Computed values

Calculations on YTeBr in Pmmn ((001)-plane biaxial strain: +1%) with r²SCAN+D3(BJ) (remark: without LO-TO splitting) yield a top optical phonon of 196 cm-1.

Calculations on Heusler-type Mn3Si with PBEsol (remark: doubtful; without LO-TO splitting) yield a top optical phonon of 366 cm-1.

Calculations on SrPd2As2 in I4/mmm with r2SCAN (remark: without LO-TO splitting) yield a top optical phonon of 198 cm-1.

With rVV10, we obtain for Mo2CrS2Se4 in P3m1 (-3% biaxial strain in the (0001) plane) (remark: not the ground state; doubtful; without LO-TO splitting) a top optical phonon of 462 cm-1.

Calculations on Al3NbO7 in Cmcm with B3LYP (remark: without LO-TO splitting) yield a top optical phonon of 1114 cm-1.

Calculations on La6Zn4AlSn in I4/mmm with SevenNet-l3i5 (machine-learned potential) (remark: without LO-TO splitting) yield a top optical phonon of 180 cm-1.

Calculations on SnGe8C3 in Pmm2 with r2SCAN (remark: without LO-TO splitting) yield a top optical phonon of 683 cm-1.

Calculations on Ga2Sb2S3Te3 in R-3m with rVV10 (remark: without LO-TO splitting) yield a top optical phonon of 238 cm-1.

Experiment gives unstrained ZnS (F-43m) a highest zone-centre phonon of 276.9 cm⁻¹ (inelastic neutron scattering at room temperature). Calculations on zinc-blende ZnS in F-43m (+1% uniaxial strain along [001]) with r²SCAN+D4 (remark: without LO-TO splitting) yield a top optical phonon of 279 cm-1.

Calculations on MnSi4 in Im-3m with MACE-MPA-0 (machine-learned potential) (remark: without LO-TO splitting) yield a top optical phonon of 493 cm-1.

With HSE06, we obtain for MgHfZnGa in Pmmm ((010) biaxial strain, ε_∥ = +2.25%, ε_⊥ = 0) (remark: without LO-TO splitting) a top optical phonon of 278 cm-1.

With HSE06, we obtain for Zn4S3Se in I4/mmm (remark: without LO-TO splitting) a top optical phonon of 263 cm-1.